Calculated properties

PET-OMAD-S (machine-learned potential) run on SrHg2PAs in P4mm (remark: without LO-TO splitting) finished: highest phonon wavenumber at q = 0 (without LO–TO splitting) = 267 1/cm
MACE-MPA-0+D3(BJ) (machine-learned potential) run on lonsdaleite germanium, (10-10) biaxial strain, ε = -0.8% finished: atomic volume = 22.7 Å3/atom [experiment: unstrained Ge (Fd-3m): volume 22.64 Å³/atom (298 K, diffraction)]
PBEsol run on HgCl2 (mercuric chloride), 2D sheet finished: electron band mass = 0.63 m₀
r²SCAN+rVV10 run on BN in Fmm2 finished: orientationally averaged effective hole mass (harmonic average) = 0.929 m₀
PBE run on In2Ga2NAs3 in R3m finished: mass density = 5.468 g/cc, mean nearest-neighbour distance = 2.348 angstrom, lattice parameter a = 4.018 angstrom, lattice parameter c = 39.62 angstrom, mean bond length between the N site and its 4 nearest neighbours = 2.281 angstrom
CHGNet 0.3.0 (machine-learned potential) run on Cd5ZnS6 in P3m1, (0001) biaxial strain, ε = +1% finished: strain energy per atom = 0.831 meV per atom, direction-averaged in-plane stress σip (positive for tension) = 0.546 GPa
rSCAN run on omega-phase titanium finished: DOS near EF (about ±0.2 eV) = 0.810 states/eV per atom, mean magnitude of the group velocity on the Fermi surface = 2.396 10⁵ m/s
PET-MAD-S 1.6 (machine-learned potential) run on Nb2SnO6 in P-3m1 finished: atomic volume = 11.4 Å3/atom [experiment: Nb2SnO6 (C2/c): volume 12.87 Å³/atom (diffraction)]
HSE06@PBE run on zinc-blende ZnSe, (001) biaxial strain, ε = -3% finished: calculated minimum direct band gap = 2.139 eV [experiment: unstrained ZnSe (cubic, F-43m): band gap 2.8 eV]
PBE run on Mn6RuPtC2 in P4/mmm (remark: doubtful: it includes the strain energy of another functional's geometry) finished: enthalpy of formation = -0.02 eV per atom
HSE06@PBE run on KH2PO3Te in Cm finished: calculated band gap = 4.08 eV
LAK run on BeAl in P-6m2, external pressure of 8 GPa finished: atomic volume = 11.8 Å3/atom
revPBE+D3(BJ) run on BCT-zinc oxide, (001) biaxial strain, ε = +3% finished: electron band mass = 0.17 m₀ [experiment: unstrained ZnO (P63mc): electron mass 0.3 m_e]
PET-MAD-S 1.6 (machine-learned potential) run on HfZrB2 in Pmc21 finished: atomic volume = 13.2 Å3/atom
PBE0@PBE run on MgZnO2 in P4/mmm, (001) biaxial strain, ε = +1.5% finished: calculated band gap = 4.03 eV [experiment: Mg0.5Zn0.5O (alloy): band gap 4.5 eV (film, metastable solid solution)]
PBEsol run on Hf3TiN4 in P21/m, (100) biaxial strain, ε = +1.2% finished: DOS near EF (about ±0.4 eV) = 0.329 states/eV per atom, strain energy per atom = 5.162 meV per atom, direction-averaged in-plane stress σip (positive for tension) = 6.375 GPa